Relaxed structures from a DFT study of Pb on Ca's site in CaF2 (Fm-3m)

They can include metastable forms and reference structures, such as a clean host or a free molecule. Learned potentials proposed many of the starting structures, and made any amorphous part.

A periodic cell (Ca19F40Pb, charge +2), relaxed in r2SCAN:
60
Lattice="-2.7192 5.4383 8.1575 8.1575 5.4383 2.7192 -8.1575 5.4383 -2.7192" pbc="T T T"
F -6.89 6.713 -1.451
F -4.152 4.074 -1.338
F -4.151 6.804 -1.339
Pb 0.002 0.002 0.002
Ca -2.76 2.78 0.015
Ca 0.001 5.438 0
Ca -2.761 8.098 0.015
Ca -5.408 5.44 0.063
F -6.8 6.812 1.306
F -1.269 9.604 1.264
F 1.263 9.602 1.269
F -4.071 4.092 1.401
F -1.353 4.057 1.392
F 1.392 4.056 1.355
F -4.071 6.785 1.402
F -1.353 6.823 1.392
F 1.392 6.822 1.355
F -4.024 9.505 1.358
Ca 2.77 5.439 2.71
Ca -5.438 8.158 2.72
Ca 0.016 2.779 2.761
Ca -2.709 5.439 2.77
Ca 0.016 8.1 2.763
Ca -2.781 10.878 2.75
F 6.891 6.716 3.983
F -1.379 9.512 4.004
F 1.358 9.505 4.026
F -1.378 12.243 4.005
F 1.401 4.093 4.073
F -4.075 6.812 4.134
F 1.402 6.786 4.072
F 4.135 6.812 4.077
F -6.851 9.504 4.082
F -4.118 9.531 4.086
F -4.12 12.224 4.087
F -1.338 4.074 4.154
F -1.338 6.804 4.153
F -9.606 9.604 4.176
Ca 0.064 5.44 5.41
Ca -2.731 8.218 5.397
Ca 2.72 8.158 5.439
Ca -5.487 10.877 5.45
Ca -0.009 10.878 5.388
Ca -2.732 13.536 5.396
F 1.306 6.812 6.802
F -4.109 9.493 6.803
F -1.363 9.495 6.768
F 1.352 9.53 6.757
F 1.353 12.224 6.757
F -4.109 12.26 6.804
F -1.364 12.261 6.768
F -3.984 6.712 6.89
F -1.452 6.715 6.893
F 4.082 9.505 6.853
Ca 0.042 8.217 8.145
Ca 2.689 10.877 8.094
Ca 0.043 13.538 8.145
F 1.435 9.512 9.498
F 1.435 12.242 9.497
F 4.176 9.601 9.608

A periodic cell (Ca19F40Pb), relaxed in r2SCAN:
60
Lattice="-2.7192 5.4383 8.1575 8.1575 5.4383 2.7192 -8.1575 5.4383 -2.7192" pbc="T T T"
F -6.748 6.862 -1.291
Ca -2.754 2.746 -0.002
Ca -5.439 5.439 0.027
Ca -0.011 5.438 -0.001
Ca -2.753 8.132 -0.002
F -4.095 4.082 1.359
F -1.374 4.09 1.352
F 1.34 4.089 1.363
F 4.056 4.086 1.361
F -6.814 6.799 1.38
F -4.094 6.795 1.359
F -1.374 6.787 1.352
F 1.339 6.789 1.363
F 4.056 6.792 1.362
F -4.112 9.517 1.354
F -1.443 9.451 1.425
F 1.411 9.452 1.428
Ca -0.015 2.744 2.74
Ca -2.724 5.439 2.716
Ca 2.703 5.439 2.715
Pb 8.142 5.442 2.717
Ca -0.017 8.134 2.741
Ca -5.451 8.159 2.718
Ca -2.761 10.877 2.732
F -9.462 9.452 4.017
F -1.374 4.084 4.069
F 1.343 4.083 4.082
F -4.087 6.799 4.058
F -1.374 6.793 4.068
F 1.344 6.794 4.081
F 4.045 6.799 4.074
F 6.713 6.865 4.144
F -6.792 9.517 4.081
F -4.092 9.52 4.076
F -1.371 9.525 4.091
F 1.343 9.516 4.099
F -4.091 12.234 4.076
F -1.371 12.23 4.091
Ca 0.011 5.439 5.426
Ca -2.729 8.184 5.418
Ca 2.706 8.156 5.437
Ca -5.449 10.877 5.442
Ca -0.016 10.877 5.443
Ca -2.73 13.571 5.418
F -4.159 6.866 6.727
F -1.306 6.862 6.737
F 1.365 6.799 6.801
F -6.8 9.524 6.796
F -4.085 9.529 6.794
F -1.369 9.528 6.806
F 1.351 9.519 6.798
F 4.07 9.517 6.776
F -6.8 12.23 6.796
F -4.085 12.224 6.795
F -1.369 12.226 6.805
F 1.351 12.235 6.798
Ca 2.693 10.877 8.13
Ca 0.009 8.184 8.16
Ca 0.01 13.569 8.16
F 4 9.451 9.446

A periodic cell (Ca19F40Pb, charge -2), relaxed in r2SCAN with forces of up to 0.24 eV/Å left:
60
Lattice="-2.7192 5.4383 8.1575 8.1575 5.4383 2.7192 -8.1575 5.4383 -2.7192" pbc="T T T"
F -6.669 6.931 -1.166
Ca -2.712 2.755 -0.021
Ca -5.413 5.451 0.001
Ca -2.692 8.222 0.094
Pb -0.198 10.683 0.189
F -1.306 6.712 1.216
F -4.057 4.093 1.322
F -1.343 4.114 1.328
F -4.116 6.776 1.302
F 1.326 6.824 1.328
F 4.026 6.825 1.349
F -4.22 9.632 1.259
F 1.35 4.119 1.369
F -6.765 6.846 1.432
F 1.556 9.408 1.47
F -2.483 8.437 2.46
Ca 0.009 2.762 2.744
Ca -2.698 5.502 2.659
Ca 2.661 5.51 2.681
Ca -5.335 8.203 2.706
Ca -0.129 8.194 2.68
Ca -2.678 10.769 2.684
F -9.394 9.354 3.94
F -1.379 4.084 4.022
F -1.311 6.696 4.013
F -4.08 6.77 4.047
F 4.054 6.827 4.035
F -4.014 12.24 4.009
F 1.338 4.111 4.086
F 1.339 6.845 4.064
F -6.738 9.532 4.075
F -4.101 9.58 4.131
F 1.396 9.557 4.093
F -1.304 12.227 4.09
F 6.677 6.982 4.203
F -1.252 9.594 4.216
Ca 0.019 5.443 5.448
Ca -2.685 8.153 5.356
Ca 2.735 8.158 5.401
Ca -5.39 10.919 5.45
Ca -2.691 13.578 5.364
Ca 0.064 10.911 5.469
F -1.038 7.119 6.491
F -4.255 6.916 6.658
F 4.091 9.535 6.698
F -4.015 12.231 6.743
F 1.483 6.792 6.808
F -4.02 9.531 6.78
F 1.392 9.509 6.791
F -6.723 9.558 6.772
F -1.304 9.601 6.849
F -1.315 12.229 6.791
F -6.726 12.272 6.802
F 1.411 12.27 6.808
Ca -2.682 10.872 8.111
Ca 2.709 10.877 8.122
Ca 0.039 13.607 8.132
Ca 0.02 8.163 8.172
F 3.969 9.392 9.295
F 1.332 9.569 9.503

A periodic cell (Ca19F40Pb, charge -4), relaxed in r2SCAN:
60
Lattice="-2.7192 5.4383 8.1575 8.1575 5.4383 2.7192 -8.1575 5.4383 -2.7192" pbc="T T T"
F -6.548 6.979 -1.154
Ca -2.692 2.635 -0.115
Ca -5.4 5.436 -0.005
Ca -2.731 8.271 0.08
F -1.322 6.724 1.172
F -4.027 4.045 1.278
F -1.294 4.111 1.276
F -4.094 6.763 1.307
F -4.342 9.538 1.344
F 1.351 4.104 1.416
F 3.971 4.105 1.375
F 1.255 6.758 1.41
F 3.837 6.798 1.391
F -6.73 6.824 1.461
F 1.705 9.219 1.687
F -2.351 8.539 2.358
Ca -2.638 5.427 2.589
Ca -2.714 10.777 2.62
Ca 0.066 2.709 2.748
Ca 2.65 5.477 2.742
Pb 7.359 5.45 2.728
Ca -0.092 8.219 2.679
Ca -5.326 8.125 2.825
F -9.317 9.362 3.875
F -1.324 4.064 3.98
F -3.972 6.625 3.952
F -1.3 6.687 3.976
F -3.973 12.212 4.026
F 1.304 4.088 4.131
F 3.974 6.8 4.085
F 1.325 6.864 4.109
F -6.703 9.552 4.074
F -4.019 9.571 4.088
F 1.423 9.579 4.2
F -1.233 12.191 4.189
F -1.242 9.545 4.28
F 6.528 7.144 4.459
Ca 0.02 5.457 5.449
Ca -2.737 8.085 5.386
Ca 2.777 8.169 5.441
Ca -2.637 13.563 5.37
Ca -5.298 10.847 5.468
Ca 0.076 10.874 5.524
F -5.028 7.771 5.778
F -0.982 7.137 6.479
F 4.202 9.476 6.635
F -3.925 12.159 6.726
F 1.536 6.765 6.83
F -6.678 9.627 6.792
F -3.854 9.567 6.824
F 1.373 12.232 6.807
F -6.642 12.263 6.787
F 1.484 9.511 6.865
F -1.203 9.613 6.93
F -1.272 12.245 6.862
Ca -2.633 10.881 8.148
Ca 0.067 8.14 8.179
Ca 0.056 13.667 8.162
Ca 2.729 10.97 8.277
F 3.845 9.161 9.127

A periodic cell (Ca19F40Pb, charge -4, atomic moments summing to 0.8 μB), relaxed in r2SCAN with forces of up to 0.16 eV/Å left:
60
Lattice="-2.7192 5.4383 8.1575 8.1575 5.4383 2.7192 -8.1575 5.4383 -2.7192" pbc="T T T"
F -6.531 6.958 -1.191
Ca -2.677 2.691 -0.072
Ca -5.392 5.437 -0.011
Ca -2.712 8.215 0.044
F -1.28 6.734 1.193
F -4.035 4.061 1.269
F -1.261 4.156 1.253
F -4.072 6.768 1.292
F -4.28 9.559 1.313
F 1.331 4.077 1.413
F 3.936 4.145 1.403
F -6.731 6.801 1.427
F 1.3 6.791 1.404
F 3.904 6.763 1.425
F 1.666 9.298 1.584
F -2.303 8.602 2.305
Ca -2.611 5.434 2.586
Ca 0.001 2.656 2.708
Ca 2.607 5.456 2.741
Ca -0.078 8.245 2.669
Ca -2.706 10.826 2.703
Pb 7.451 5.443 2.755
Ca -5.318 8.142 2.775
F -3.96 6.669 3.92
F -9.269 9.363 3.913
F -1.303 4.085 4.003
F -1.302 6.719 4.001
F 1.311 4.045 4.121
F 3.904 6.744 4.061
F 1.299 6.864 4.108
F -6.668 9.554 4.074
F -4.013 9.555 4.096
F -3.988 12.226 4.064
F 1.425 9.554 4.159
F -1.244 9.537 4.293
F -1.24 12.186 4.254
F 6.14 7.434 4.74
Ca 0.032 5.447 5.447
Ca -2.726 8.076 5.41
Ca 2.811 8.164 5.443
Ca -2.661 13.615 5.41
Ca -5.28 10.865 5.476
Ca 0.092 10.871 5.518
F -4.98 7.709 5.841
F -1.039 7.045 6.575
F 4.219 9.539 6.608
F 1.527 6.768 6.816
F 1.477 9.51 6.827
F -6.668 9.611 6.789
F -3.845 9.565 6.829
F -3.865 12.127 6.757
F -6.638 12.237 6.789
F 1.413 12.235 6.788
F -1.187 9.579 6.919
F -1.226 12.241 6.881
Ca -2.591 10.881 8.145
Ca 0.106 8.144 8.183
Ca 2.759 10.93 8.195
Ca 0.114 13.639 8.171
F 3.495 8.904 8.876

A periodic cell (Ca19F40Pb, charge -3, atomic moments summing to 0.4 μB), relaxed in r2SCAN:
60
Lattice="-2.7192 5.4383 8.1575 8.1575 5.4383 2.7192 -8.1575 5.4383 -2.7192" pbc="T T T"
F -6.667 6.892 -1.251
Ca -2.68 2.689 -0.112
Ca -5.416 5.437 -0.015
Ca -2.711 8.194 0.072
F -1.293 6.694 1.208
F -4.023 4.048 1.285
F -1.279 4.084 1.306
F -4.084 6.756 1.297
F -4.272 9.556 1.318
F 1.382 4.08 1.408
F 4.033 4.109 1.379
F -6.731 6.82 1.419
F 1.303 6.77 1.39
F 3.901 6.773 1.409
F 1.634 9.289 1.6
F -2.307 8.561 2.322
Ca -2.633 5.424 2.609
Ca 0.06 2.715 2.748
Pb 7.493 5.425 2.716
Ca 2.662 5.468 2.741
Ca -0.072 8.197 2.694
Ca -2.693 10.778 2.69
Ca -5.325 8.139 2.788
F -3.968 6.65 3.932
F -1.322 4.058 4.022
F -1.297 6.7 4.01
F -9.399 9.423 3.967
F -3.979 12.215 4.045
F 1.328 4.08 4.13
F 1.345 6.845 4.105
F 4.037 6.786 4.078
F -6.726 9.536 4.077
F -4.033 9.564 4.091
F 1.418 9.557 4.167
F -1.256 12.196 4.162
F -1.25 9.556 4.263
F 6.587 7.067 4.382
Ca -2.724 8.101 5.396
Ca 2.784 8.158 5.43
Ca -2.645 13.565 5.391
Ca 0.02 5.448 5.465
Ca -5.322 10.853 5.47
Ca 0.079 10.874 5.502
F -4.984 7.733 5.818
F -1.053 7.056 6.567
F 4.179 9.489 6.669
F 1.522 6.772 6.825
F 1.468 9.509 6.843
F -6.697 9.608 6.794
F -3.88 9.59 6.839
F -3.967 12.19 6.761
F 1.383 12.236 6.787
F -6.695 12.256 6.793
F -1.277 12.25 6.836
F -1.222 9.589 6.897
Ca -2.618 10.876 8.148
Ca 0.064 8.146 8.181
Ca 2.745 10.958 8.187
Ca 0.062 13.639 8.172
F 3.873 9.223 9.189

A periodic cell (Ca19F40Pb, charge -1, atomic moments summing to 0.5 μB), relaxed in r2SCAN with forces of up to 0.10 eV/Å left:
60
Lattice="-2.7192 5.4383 8.1575 8.1575 5.4383 2.7192 -8.1575 5.4383 -2.7192" pbc="T T T"
F -6.684 6.891 -1.187
Ca -2.735 2.728 -0.005
Ca -5.403 5.445 0.041
Ca -2.731 8.151 -0.01
Pb -0.007 10.863 0.005
F -4.077 4.077 1.347
F -1.36 4.06 1.347
F -1.363 6.71 1.291
F -4.205 9.556 1.34
F 1.343 4.093 1.38
F 4.05 4.094 1.362
F -6.792 6.794 1.42
F -4.079 6.816 1.358
F 1.335 6.796 1.357
F 4.026 6.789 1.366
F 1.541 9.43 1.484
F -1.758 9.162 1.744
Ca -0.008 2.732 2.743
Ca -2.714 5.437 2.684
Ca 2.685 5.449 2.708
Ca -5.435 8.168 2.717
Ca -0.011 8.156 2.731
Ca -2.752 10.877 2.749
F -4.081 6.792 4.039
F -1.38 6.777 3.968
F -9.408 9.423 3.977
F -1.378 4.088 4.053
F 1.324 4.073 4.081
F 1.355 6.803 4.078
F 4.045 6.807 4.074
F -6.762 9.519 4.08
F -4.074 9.512 4.082
F 1.365 9.525 4.117
F -4.047 12.243 4.078
F -1.338 12.234 4.106
F 6.692 6.883 4.18
F -1.336 9.548 4.196
Ca 0.03 5.444 5.412
Ca -2.703 8.162 5.429
Ca 2.717 8.153 5.437
Ca -2.709 13.585 5.411
Ca -5.405 10.871 5.451
Ca 0.002 10.88 5.472
F -0.993 7.126 6.447
F -4.248 6.89 6.675
F 4.077 9.522 6.734
F 1.481 6.774 6.819
F -6.739 9.523 6.789
F -4.048 9.525 6.798
F 1.364 9.509 6.803
F -6.766 12.221 6.798
F -4.058 12.226 6.778
F -1.353 12.249 6.81
F 1.364 12.246 6.811
F -1.347 9.6 6.867
Ca 2.692 10.877 8.119
Ca 0.015 8.163 8.168
Ca -2.717 10.876 8.157
Ca 0.024 13.589 8.162
F 3.964 9.425 9.339

A periodic cell (Ca19F40Pb, charge +1, atomic moments summing to 1 μB), relaxed in r2SCAN with forces of up to 0.12 eV/Å left:
60
Lattice="-2.7192 5.4383 8.1575 8.1575 5.4383 2.7192 -8.1575 5.4383 -2.7192" pbc="T T T"
F -6.827 6.792 -1.372
F -4.122 4.078 -1.347
F -4.123 6.799 -1.347
Ca -2.766 2.763 0.007
Ca -5.431 5.439 0.045
Ca -0.013 5.439 0
Ca -2.765 8.115 0.007
Pb -0.011 10.872 0.004
F -6.812 6.807 1.34
F -1.362 9.524 1.344
F 1.332 9.524 1.348
F -4.089 4.088 1.38
F -1.372 4.073 1.376
F 1.363 4.074 1.359
F -4.089 6.79 1.38
F -1.372 6.804 1.376
F 1.363 6.803 1.359
F -4.073 9.509 1.358
Ca -2.727 5.439 2.748
Ca 2.735 5.439 2.714
Ca -5.452 8.158 2.719
Ca -2.778 10.877 2.741
Ca -0.006 2.762 2.752
Ca -0.006 8.116 2.751
F -1.385 9.517 4.047
F -1.385 12.238 4.047
F -1.36 4.078 4.109
F 1.367 4.088 4.076
F -4.091 6.807 4.099
F -1.36 6.8 4.109
F 1.367 6.79 4.076
F 4.085 6.807 4.078
F 6.796 6.792 4.063
F -9.543 9.525 4.093
F -6.831 9.508 4.08
F -4.113 9.526 4.081
F 1.346 9.508 4.059
F -4.113 12.229 4.081
Ca 0.032 5.439 5.417
Ca -2.738 8.201 5.405
Ca 2.706 8.158 5.438
Ca -5.481 10.877 5.444
Ca -0.019 10.877 5.408
Ca -2.738 13.553 5.406
F -4.077 6.791 6.81
F -1.386 6.791 6.813
F 1.326 6.808 6.799
F -4.108 9.512 6.799
F -1.373 9.511 6.781
F 1.344 9.526 6.777
F 4.067 9.509 6.818
F -4.108 12.242 6.798
F -1.373 12.242 6.781
F 1.344 12.228 6.777
Ca 2.684 10.877 8.111
Ca 0.019 8.2 8.151
Ca 0.018 13.554 8.151
F 1.378 9.517 9.505
F 4.08 9.525 9.529
F 1.378 12.238 9.504

A periodic cell (Ca19F40Pb, charge -1, atomic moments summing to 0.5 μB), relaxed in r2SCAN with forces of up to 0.18 eV/Å left:
60
Lattice="-2.7192 5.4383 8.1575 8.1575 5.4383 2.7192 -8.1575 5.4383 -2.7192" pbc="T T T"
F -6.665 6.843 -1.244
Ca -2.705 2.7 -0.031
Ca -5.364 5.47 0.043
Ca -2.704 8.164 -0.03
F -4.059 4.07 1.328
F -1.36 4.082 1.306
F 1.334 4.074 1.338
F 4.018 4.086 1.344
F -4.054 6.831 1.339
F -1.369 6.77 1.321
F 1.345 6.77 1.345
F -4.156 9.537 1.336
F -6.793 6.801 1.382
F -1.607 9.447 1.566
F 1.609 9.44 1.579
Ca -0.017 2.702 2.686
Ca -2.707 5.436 2.676
Ca 2.697 5.437 2.681
Ca -5.438 8.168 2.701
Ca -0.011 8.173 2.672
Ca -2.788 10.906 2.765
F -9.3 9.461 3.834
F -1.37 4.084 3.988
F 1.351 4.069 4.033
F -4.079 6.795 3.997
F -1.357 6.799 3.997
F 1.363 6.832 4.027
F 4.026 6.798 4.058
F -6.737 9.537 4.052
F -4.076 9.513 4.075
F -1.353 9.525 4.126
F 1.363 9.538 4.12
F -1.358 12.233 4.109
F -4.082 12.269 4.079
F 6.659 6.844 4.193
Ca 0.065 5.466 5.341
Ca -2.713 8.14 5.42
Ca 2.716 8.171 5.413
Ca -5.421 10.874 5.428
Ca -0.007 10.872 5.435
Ca -2.709 13.606 5.424
F -4.236 6.868 6.615
F -1.202 6.868 6.624
F 4.075 9.533 6.709
F 1.415 6.795 6.77
F -6.72 9.521 6.769
F -4.045 9.527 6.772
F -1.356 9.524 6.805
F 1.339 9.504 6.78
F -6.749 12.239 6.775
F -4.067 12.22 6.76
F -1.349 12.218 6.783
F 1.33 12.27 6.768
Ca -0.005 8.14 8.143
Ca -2.719 10.885 8.131
Ca 2.645 10.907 8.058
Ca -0.016 13.609 8.139
Pb -2.717 16 8.14
F 3.865 9.46 9.268
F 1.3 12.238 9.494

A periodic cell (Ca19F40Pb, charge -2), relaxed in r2SCAN with forces of up to 0.14 eV/Å left:
60
Lattice="-2.7192 5.4383 8.1575 8.1575 5.4383 2.7192 -8.1575 5.4383 -2.7192" pbc="T T T"
F -3.949 3.954 -1.317
F -6.53 7.095 -1.004
Ca -5.401 5.399 -0.121
Ca -2.671 2.626 -0.005
Ca -2.733 8.138 0.021
F -4.075 4.031 1.317
F -1.372 4.1 1.33
F 1.28 4.114 1.337
F -4.095 6.736 1.33
F -1.382 6.746 1.332
F 1.323 6.753 1.348
F -4.131 9.477 1.347
F 3.962 4.047 1.357
F 4.026 6.737 1.369
F -6.831 6.725 1.46
F -1.468 9.365 1.464
F 1.437 9.286 1.577
Ca -0.03 2.69 2.744
Ca -2.727 5.383 2.686
Ca 2.651 5.391 2.688
Ca -5.455 8.084 2.665
Ca -2.733 10.846 2.714
Ca -0.047 8.094 2.753
F -1.412 6.733 4.015
F 3.985 6.728 4.044
F -4.104 6.755 3.992
F -6.764 9.386 3.98
F -4.117 9.489 4.044
F -1.367 4.042 4.099
F 1.33 4.05 4.072
F 1.306 6.755 4.06
F -1.381 9.484 4.107
F 1.341 9.488 4.128
F -4.078 12.199 4.052
F -1.373 12.175 4.172
F 6.556 6.974 4.335
Pb -10.562 10.616 5.179
Ca 2.733 8.143 5.383
Ca -2.775 8.159 5.389
Ca -5.531 10.836 5.413
F -8.161 10.871 5.449
Ca -2.757 13.564 5.442
Ca 0.013 5.415 5.508
Ca -0.014 10.836 5.473
F -1.261 6.996 6.547
F -4.199 6.836 6.604
F 1.479 6.816 6.694
F 4.07 9.495 6.733
F -4.061 9.502 6.768
F -1.367 9.539 6.811
F 1.348 9.462 6.803
F -4.037 12.163 6.767
F 1.343 12.197 6.831
F -6.62 12.252 6.831
F -1.326 12.265 6.817
Ca 2.651 10.837 8.13
Ca -2.72 10.864 8.13
Ca 0.013 8.015 8.163
Ca 0.013 13.638 8.183
F 3.809 9.347 9.357

A periodic cell (Ca19F40Pb, charge -4, atomic moments summing to 0.8 μB), relaxed in r2SCAN with forces of up to 0.11 eV/Å left:
60
Lattice="-2.7192 5.4383 8.1575 8.1575 5.4383 2.7192 -8.1575 5.4383 -2.7192" pbc="T T T"
F -4.038 4.069 -1.275
F -6.434 7.135 -0.896
Ca -2.65 2.64 -0.034
Ca -5.444 5.395 0.036
Ca -2.724 8.141 0.004
Ca 0.015 5.472 0.113
F -4.124 3.969 1.331
F -1.385 4.15 1.3
F -4.059 6.743 1.296
F 3.938 4.027 1.431
F -1.373 6.761 1.376
F -4.17 9.419 1.403
F 1.237 4.155 1.515
F 3.942 6.696 1.524
F 1.322 6.793 1.466
F -6.761 6.672 1.575
F -1.531 9.296 1.571
F 1.461 9.364 1.579
Ca -2.751 5.323 2.662
Ca -2.723 10.837 2.683
Ca -0.012 2.696 2.821
Ca 2.644 5.339 2.806
Ca -0.045 8.149 2.846
Ca -5.461 8.064 2.858
F -4.216 6.48 3.851
F -9.23 9.179 3.861
F -1.33 4.136 4.033
F -1.571 6.779 3.96
F -3.989 9.445 4.035
F 1.297 6.679 4.082
F -1.368 9.634 4.146
F 1.321 3.996 4.237
F 3.899 6.663 4.159
F -6.706 9.481 4.177
F 1.383 9.477 4.186
F -3.997 12.098 4.156
F -1.22 12.21 4.319
F 6.269 7.289 4.696
Ca 2.666 8.063 5.502
Ca -2.628 8.215 5.485
Ca -5.343 10.737 5.517
Ca -2.684 13.549 5.459
Ca -0.101 5.519 5.555
Ca 0.029 10.759 5.602
F -4.945 7.72 5.845
F -0.268 7.855 5.764
F 4.18 9.313 6.67
F -6.675 12.148 6.786
F 1.535 6.639 6.91
F 1.503 9.506 6.934
F -3.906 9.63 6.865
F -4.024 12.166 6.863
F -1.37 12.159 6.943
F 1.262 12.177 6.923
F -1.332 9.614 7.036
Pb -2.758 6.067 7.712
Ca 0.012 8.06 8.127
Ca 2.753 10.937 8.278
Ca 0.016 13.59 8.255
F 3.781 9.17 9.214

A periodic cell (Ca19F40Pb, charge -1, atomic moments summing to 0.5 μB), relaxed in r2SCAN:
60
Lattice="-2.7192 5.4383 8.1575 8.1575 5.4383 2.7192 -8.1575 5.4383 -2.7192" pbc="T T T"
F -6.614 6.857 -1.154
Pb -0.011 0.037 0
Ca -2.72 2.698 -0.008
Ca -0.013 5.437 0
Ca -2.721 8.181 -0.008
Ca -5.375 5.435 0.073
F -1.378 4.085 1.339
F -1.376 6.784 1.331
F -4.066 4.055 1.358
F 1.324 4.09 1.365
F 4.001 4.081 1.36
F -6.809 6.787 1.425
F -4.067 6.82 1.358
F 1.321 6.789 1.361
F 3.996 6.796 1.361
F -4.162 9.529 1.361
F -1.581 9.445 1.563
F 1.541 9.456 1.551
Ca -0.02 2.698 2.706
Ca -2.718 5.439 2.698
Ca 2.684 5.44 2.704
Ca -5.452 8.157 2.72
Ca -0.022 8.181 2.706
Ca -2.807 10.873 2.796
F -9.349 9.47 3.9
F -1.374 4.079 4.016
F -4.095 6.786 4.015
F -1.374 6.795 4.006
F 1.343 4.055 4.052
F 1.346 6.819 4.051
F 4.005 6.788 4.082
F -6.753 9.525 4.075
F -4.093 9.493 4.107
F -1.371 9.52 4.15
F 1.349 9.527 4.141
F -1.37 12.234 4.143
F -4.088 12.259 4.105
F 6.594 6.846 4.268
Ca 0.06 5.436 5.361
Ca 2.705 8.156 5.438
Ca -2.724 13.618 5.448
Ca -2.723 8.135 5.453
Ca -5.43 10.877 5.452
Ca -0.026 10.877 5.461
F -4.297 6.86 6.597
F -1.155 6.871 6.584
F 4.064 9.527 6.733
F 1.416 6.785 6.796
F -6.743 9.519 6.797
F -4.069 9.528 6.794
F -1.367 9.534 6.824
F 1.321 9.492 6.798
F -6.745 12.233 6.797
F -4.067 12.228 6.794
F -1.369 12.233 6.82
F 1.321 12.258 6.8
Ca 2.63 10.873 8.084
Ca -0.028 8.135 8.165
Ca -0.024 13.618 8.166
F 3.88 9.459 9.322

A periodic cell (Ca38F78Pb, charge +2), relaxed in r2SCAN:
117
Lattice="-8.1575 5.4383 8.1575 -8.1575 -8.1575 5.4383 8.1575 5.4383 8.1575" pbc="T T T"
Pb 0.002 0 0.001
F -1.268 -1.263 1.273
Ca -2.773 0 2.779
F -1.366 -1.359 4.03
F -1.365 1.378 4.013
F 1.366 1.376 4.007
F -4.068 -4.068 4.08
F -4.085 -1.364 4.088
F -4.088 1.358 4.091
Ca -5.384 -5.382 5.438
Ca -5.449 -0.02 5.441
Ca 0.002 0.004 5.42
Ca -2.72 2.728 5.433
Ca 2.721 2.724 5.433
Ca -2.713 -2.716 5.461
F -6.891 -6.887 6.704
F -6.793 -4.129 6.798
F -4.076 -4.072 6.803
F -6.814 -1.36 6.799
F -4.08 -1.358 6.798
F -1.346 -1.359 6.799
F -6.792 1.41 6.797
F -4.076 1.354 6.795
F -1.359 1.361 6.756
F 1.358 1.362 6.756
F -4.142 4.073 6.787
F -1.382 4.092 6.793
F 1.384 4.092 6.79
F 4.142 4.073 6.792
F -6.891 4.167 6.891
Ca -2.713 -0.004 8.138
Ca 0.001 2.735 8.125
Ca -8.157 -5.37 8.211
Ca -5.447 -2.699 8.154
Ca -8.157 0.02 8.163
Ca -5.384 2.663 8.159
Ca 2.739 5.438 8.16
F -6.889 4.172 9.428
F -4.089 -4.076 9.506
F -9.513 -4.05 9.523
F -6.8 -4.049 9.525
F -4.086 -1.355 9.513
F -9.515 -1.317 9.52
F -6.799 -1.318 9.519
F -4.068 1.349 9.515
F -9.522 1.43 9.534
F -6.794 1.43 9.537
F -1.358 1.365 9.488
F 1.359 1.364 9.485
F -4.139 4.071 9.524
F -1.381 4.073 9.502
F 1.381 4.071 9.504
F 4.143 4.07 9.524
F -1.366 -1.359 9.567
Ca -2.775 -2.719 10.819
Ca 0.001 0.054 10.806
Ca -8.159 -2.686 10.893
Ca -10.876 0.004 10.883
Ca -5.439 0.006 10.884
Ca -8.157 2.666 10.948
Ca -2.717 2.713 10.87
Ca 2.719 2.714 10.87
Ca -5.383 5.438 10.933
Ca 0.002 5.405 10.861
F -12.3 -1.351 12.229
F -9.538 -1.352 12.249
F -4.017 -1.352 12.23
F -1.363 1.289 12.217
F 1.365 1.289 12.219
F -4.088 1.37 12.239
F -1.358 4.037 12.235
F 1.358 4.036 12.233
F -6.791 4.078 12.187
F -4.071 4.075 12.24
F -4.068 6.795 12.248
F -1.357 6.769 12.228
F 1.356 6.769 12.231
F -1.269 -1.455 12.325
F -6.776 -1.354 12.251
F -9.516 1.355 12.268
F -6.799 1.354 12.266
Ca 0.001 8.088 13.542
Ca -10.897 -2.719 13.593
Ca -8.157 -0.016 13.629
Ca -2.772 0.057 13.595
Ca -5.444 2.723 13.615
Ca 0 2.699 13.591
Ca -2.71 5.418 13.6
F -1.265 -1.447 14.862
F -4.081 6.791 14.95
F -12.298 -1.353 14.962
F -9.54 -1.373 14.963
F -6.774 -1.373 14.961
F -4.014 -1.354 14.966
F -1.365 1.309 14.957
F -9.515 1.357 14.997
F -6.798 1.358 14.998
F -4.081 1.365 14.959
F -6.811 4.078 14.954
F -4.077 4.077 14.955
F -1.343 4.079 14.954
F -1.364 6.849 14.955
F -1.264 9.605 15.05
Ca -10.878 -0.005 16.32
Ca -5.437 -0.009 16.32
Ca -8.16 2.715 16.333
Ca -2.708 2.739 16.312
Ca -5.444 5.435 16.293
Ca -2.773 8.1 16.316
F -9.523 1.343 17.746
F -6.792 1.342 17.741
F -4.068 1.362 17.662
F -6.792 4.078 17.722
F -4.072 4.083 17.665
F -4.089 6.787 17.674
Ca -5.383 2.719 18.975
F -6.89 3.983 20.479
